Crystal; Space group; Case; Method; Remark; Result; experiment
diamond cubic Sn; -; biaxial ε∥ = +1.5%, (110) plane; GGA-PBEsol; -; bulk elastic modulus 38 GPa; unstrained Sn (diamond cubic (alpha), Fd-3m): bulk modulus 43 GPa
MgZnO2; P3m1; -; GGA-PBEsol; -; formation energy from the elements -2.1 eV per atom; -
hcp Cd; -; uniaxial strain ∥ [0001]: +0.8%; GGA-PBEsol; -; mean lateral strain ε_lat -0.078 %; -
breithauptite (NiSb); P63/mmc; +3% uniaxial strain along [0001]; GGA-PBEsol; -; volume per atom 17 Å^3/atom; unstrained NiSb (P63/mmc): volume 17.28 Å³/atom (diffraction)
tetragonal Al1 Ga2 N3; I-4m2; biaxial ε∥ = -0.5%, (001) plane; GGA-PBEsol; -; "cell parameter a 3.140 angstrom; unit cell dimension c 13.42 angstrom; mass density 5.231 g/cc; mean nearest-neighbor separation 1.919 angstrom; minimum first-shell distance around Al 1.895 angstrom; maximum distance from Al to its first-shell neighbors 1.895 angstrom"; -
antifluorite Li₂S; Fm-3m; -; GGA-PBEsol; -; "longitudinal sound speed in the polycrystalline material 7.203 km s⁻¹; transverse acoustic velocity vT in polycrystalline form 4.467 km s⁻¹; elastic Debye temperature θD 593.7 K"; -
rhombohedral C1 Ge1; R-3m; (0001) in-plane biaxial strain of +2.4%, no out-of-plane cell relaxation; GGA-PBEsol; -; "mean nearest-neighbor separation 1.799 angstrom; minimum first-shell distance around Ge 2.034 angstrom; maximum distance from Ge to its first-shell neighbors 2.034 angstrom"; -
L12 LaPd₃; Pm-3m; -; rev-vdW-DF2; doubtful; mean carrier speed at the Fermi energy 7.386 10⁵ m/s; -
cubic Se1 Zn1; Fm-3m; -; PW91; -; formation energy from the elements -0.4 eV per atom; Se1 Zn1 (F-43m): formation enthalpy -163 kJ/mol (298 K)
wurtzite MgSe; P6₃mc; -; DFT-LDA; -; volume per atom 26 Å^3/atom; -
marcasite-type FeSe2; Pnnm; +2.4% biaxial strain in the (100) plane; HSE06 hybrid DFT; -; calculated minimum vertical band gap 2.166 eV; -
cubic BAs; F-43m; -; GGA-PBEsol; -; volume per atom 14 Å^3/atom; volume 13.63 Å³/atom (diffraction)
tetragonal Al1 Na1 Si1; P4/nmm; biaxial ε∥ = -2%, (001) plane; SevenNet-0 (machine-learned potential); -; "total energy per atom referenced to zero strain 3.482 meV per atom; mean in-plane normal stress in the tension-positive convention -1.354 GPa"; -
B2 RhAl; Pm-3m; -; GGA-PBEsol; -; "cell parameter a 2.972 angstrom; mass density 8.215 g/cc; mean nearest-neighbor separation 2.574 angstrom; minimum first-shell distance around Rh 2.574 angstrom; maximum distance from Rh to its first-shell neighbors 2.574 angstrom"; a = 2.99 Å (CsCl type), density 8.1 g/cm³ (X-ray)
orthorhombic ordered Si₀.₅Ge₀.₂₅Sn₀.₂₅; Pmm2; -; GFN1-xTB (tight binding); without LO-TO splitting; highest Γ-point phonon frequency 457 cm⁻¹; -
Al1 As1; -; biaxial ε∥ = -0.8%, (111) plane; GGA-PBEsol; without LO-TO splitting; highest Γ-point phonon frequency 360 cm⁻¹; unstrained Al1 As1 (zinc blende, F-43m): highest zone-centre phonon 363 cm⁻¹ (Raman)
c-BN; -; uniaxial strain ∥ [110]: +3%; GGA-PBE; -; volume per atom 6 Å^3/atom; unstrained BN (F-43m): volume 5.91 Å³/atom (diffraction)
delafossite CuScO₂; R-3m; -; r2SCAN meta-GGA; -; volume per atom 13 Å^3/atom; volume 12.75 Å³/atom (diffraction)
Cl1 Na1; -; at 4 GPa; GGA-PBE; -; hole eff. mass (directional harmonic avg.) 1.196 m₀; -
rhombohedral Bi1 Se2 Tl1; R-3m; -; PET-OMAD-S (machine-learned potential); -; "elastic stiffness constant C44 28.88 GPa; polycrystalline Poisson's ratio ν (Hill average) 0.293; longitudinal sound speed in the polycrystalline material 2.795 km s⁻¹; transverse acoustic velocity vT in polycrystalline form 1.513 km s⁻¹; elastic Debye temperature θD 164.4 K"; -
bcc Ta; -; biaxial ε∥ = +0.5%, (001) plane; GGA-PBEsol; -; "product of resistivity and electron mean free path in the ab plane 4.191 10⁻¹⁶ Ω m²; ρ0 × λ (∥ c) 4.092 10⁻¹⁶ Ω m²; total energy per atom referenced to zero strain 0.746 meV per atom; mean in-plane normal stress in the tension-positive convention 1.229 GPa"; -
fluorite-type LaH₂; Fm-3m; biaxial ε∥ = +3%, (001) plane; GGA-PBE; -; volume per atom 16 Å^3/atom; unstrained LaH2 (Fm-3m): volume 15.00 Å³/atom (diffraction)
trigonal C2 Hf2 N1 Ta1; P3m1; -; GGA-PBEsol; without LO-TO splitting; highest Γ-point phonon frequency 635 cm⁻¹; -
tetragonal Al2 As2 In1 Sb1; I-4m2; -; DFT-LDA; -; average electron effective mass 0.07 m₀; -